{"formula": "Ni6IrZn3", "sg": "P21/m, monoclinic", "xc": "r²SCAN", "density of states at the Fermi level with spin-orbit coupling [per eV per atom]": 0.76, "cohesion energy calculated with SO coupling [eV atom⁻¹]": 3.96}
{"formula": "Ca2Zn2Ga", "sg": "Immm, orthorhombic", "xc": "r²SCAN", "Ca 3d partial density of states at the Fermi level per eV per Ca atom": 0.43, "Zn 3d partial density of states at the Fermi level per eV per Zn atom": 0.008, "Ga 4s partial density of states at the Fermi level per eV per Ga atom": 0.023, "Ga 4p partial density of states at the Fermi level per eV per Ga atom": 0.36}
{"formula": "YSc6Se8", "sg": "Fm-3m, cubic", "xc": "r²SCAN", "remark": "metallic, and in good metals electrons carry most of the heat", "bulk modulus divided by modulus of rigidity": 1.52, "longitudinal wave velocity [km/s]": 5.31, "S-wave velocity VS [km/s]": 3.14, "vm [km/s]": 3.48, "Debye temperature TD [K]": 371, "minimum lattice thermal conductivity [W/mK]": 0.83}
{"formula": "Sr3Ni4In4", "sg": "I-43m, cubic", "xc": "r²SCAN", "Sr 4d partial density of states at the Fermi level per eV per Sr atom": 0.36, "Ni 3d partial density of states at the Fermi level per eV per Ni atom": 0.62, "In 5s partial density of states at the Fermi level per eV per In atom": 0.060, "In 5p partial density of states at the Fermi level per eV per In atom": 0.50}
{"formula": "LaGa(PO4)2", "sg": "P-3, trigonal", "xc": "r²SCAN", "volume [A^3/atom]": 11.8}
{"formula": "TbBiI6", "sg": "C2, monoclinic", "xc": "HSE", "remark": "4f levels left out", "calculated direct band gap [eV]": 3.67}
{"formula": "TlIO4", "sg": "I41/a, tetragonal", "xc": "HSE", "calculated direct band gap [eV]": 3.34, "calculated SOC-corrected band gap [eV]": 3.15, "calculated minimum vertical band gap in the presence of SOC [eV]": 3.31}
{"formula": "Tl2PO3", "sg": "Pbca", "xc": "r²SCAN", "effective electron mass in the a direction [m₀]": 0.69, "electron effective mass along the b axis [m₀]": 0.93, "electron effective mass along c [m₀]": 1.6}
{"formula": "CuAuGa", "sg": "P42/mmc, tetragonal", "xc": "r²SCAN", "unscreened Drude plasma frequency ħω_p [eV]": 6.77, "lowest bare plasma energy over all polarisations [eV]": 6.65, "energy of the lowest-lying plasmon [eV]": 11.79, "LSPR quality factor −ε′/ε″ (λ = 633 nm)": 0.43, "total solar absorptance of an opaque surface [%]": 29, "T_vis of a 10 nm film [%]": 19}
{"formula": "Ga2NpCl6", "sg": "P42/mnm", "xc": "r2SCAN+U", "magnitude of the spin contribution to the neptunium magnetic moment in the presence of SOC [μB]": 2.74}
{"formula": "Ta3Ga7", "sg": "C2/m, monoclinic", "xc": "r²SCAN", "Ta 5d partial density of states at the Fermi level per eV per Ta atom": 0.67, "Ga 4s partial density of states at the Fermi level per eV per Ga atom": 0.037, "Ga 4p partial density of states at the Fermi level per eV per Ga atom": 0.097}
{"formula": "LaTa2Ni9", "sg": "R-3m, rhombohedral", "xc": "r²SCAN", "La 5d PDOS per atom integrated over occupied states": 2.8, "occupied La 5d band center relative to the Fermi level [eV]": -2.97, "La 4f PDOS per atom integrated over occupied states": 0.3, "occupied La 4f band center relative to the Fermi level [eV]": -1.92, "Ta 5d PDOS per atom integrated over occupied states": 4.0, "occupied Ta 5d band center relative to the Fermi level [eV]": -3.07}
{"formula": "PdCrO4", "sg": "I41md", "xc": "r²SCAN", "Pd 4d partial density of states at the Fermi level per eV per Pd atom": 0.10, "Cr 3d partial density of states at the Fermi level per eV per Cr atom": 0.46, "O 2p partial density of states at the Fermi level per eV per O atom": 0.16}
{"formula": "Ca2SeBr2", "sg": "P-3m1", "xc": "r2SCAN+rVV10", "Vzz(Ca) [×10²¹ V/m²]": 0.38, "asymmetry parameter of the electric field gradient at Ca": 0.00, "absolute value of eQV_zz/h at the calcium nucleus [MHz]": 0.371, "position of the highest-frequency peak in the calcium NQR spectrum [MHz]": 0.080, "Vzz(Se) [×10²¹ V/m²]": -0.94, "asymmetry parameter of the electric field gradient at Se": 0.00}
{"formula": "Ti3Ni2Rh2As4", "sg": "Pm", "xc": "r²SCAN", "remark": "metallic, and in good metals electrons carry most of the heat", "bulk modulus divided by modulus of rigidity": 2.49, "longitudinal wave velocity [km/s]": 5.66, "S-wave velocity VS [km/s]": 2.89, "vm [km/s]": 3.24, "Debye temperature TD [K]": 389, "minimum lattice thermal conductivity [W/mK]": 1.0}
{"formula": "MgVRu2", "sg": "P4/mmm", "xc": "r²SCAN", "imaginary part of the interband dielectric function at 0.5 eV": 63, "imaginary part of the interband dielectric function at 0.75 eV": 24, "imaginary part of the interband dielectric function at 1 eV": 18, "imaginary part of the interband dielectric function at 1.25 eV": 26, "imaginary part of the interband dielectric function at 1.5 eV": 27, "imaginary part of the interband dielectric function at 2 eV": 32}
{"formula": "Pb5Ge3O11", "sg": "P3, trigonal", "xc": "r²SCAN", "elastic modulus c11 [GPa]": 68.2, "elastic modulus c12 [GPa]": 25.5, "elastic modulus c13 [GPa]": 16.2, "elastic modulus c33 [GPa]": 85.7, "elastic modulus c44 [GPa]": 20.3, "elastic modulus c14 [GPa]": 0.0, "experiment": "C11 = 68 GPa (298 K, ultrasonic), C12 = 25.2 GPa (298 K, ultrasonic pulse superposition), C13 = 17.9 GPa (298 K, ultrasonic pulse superposition), C33 = 94.2 GPa (298 K, ultrasonic), C44 = 22.4 GPa (298 K, ultrasonic pulse superposition)"}
{"formula": "Ag2B4O7", "sg": "P-1", "xc": "r²SCAN", "closest B–O contact distance [Å]": 1.36, "closest Ag–O contact distance [Å]": 2.29}
{"formula": "RbCr3O8", "sg": "C2/m, monoclinic", "xc": "r2SCAN+U", "bulk modulus divided by modulus of rigidity": 1.56, "longitudinal wave velocity [km/s]": 4.24, "S-wave velocity VS [km/s]": 2.50, "vm [km/s]": 2.77, "Debye temperature TD [K]": 330, "minimum lattice thermal conductivity [W/mK]": 0.82}
{"formula": "Fe4NiIrSi2", "sg": "P-4m2", "xc": "r²SCAN", "shear modulus [GPa]": 89.4, "elastic modulus [GPa]": 237, "Poisson's ratio": 0.33, "volumetric mass density [g/cm^3]": 9.42, "modulus of hydrostatic compression [GPa]": 226, "universal anisotropy": 1.3}
{"formula": "KCuAlF6", "sg": "Pnma, orthorhombic", "xc": "r²SCAN", "effective electron mass in the a direction [m₀]": 7.9, "electron effective mass along the b axis [m₀]": 30, "electron effective mass along c [m₀]": 33}
{"formula": "Ni2RuRh3", "sg": "Fddd, orthorhombic", "xc": "r²SCAN", "formation energy [eV atom⁻¹]": 0.06}
{"formula": "ZrCoSn", "sg": "Pnma, orthorhombic", "xc": "r²SCAN", "density of states at the Fermi level with spin-orbit coupling [per eV per atom]": 0.54}
{"formula": "Li2TlGaSe4", "sg": "I-4, tetragonal", "xc": "r2SCAN+rVV10 shifted to the HSE06 gap", "calculated energy difference ΔE (absorption onset minus band gap) [eV]": 0.03, "direct absorption edge (α = 10 μm⁻¹) [eV]": 2.75, "coefficient of direct absorption for 589 nm light [per μm]": 0.00, "ideal solar cell efficiency η (thickness L = 0.5 μm, direct absorption) [%]": 17.5}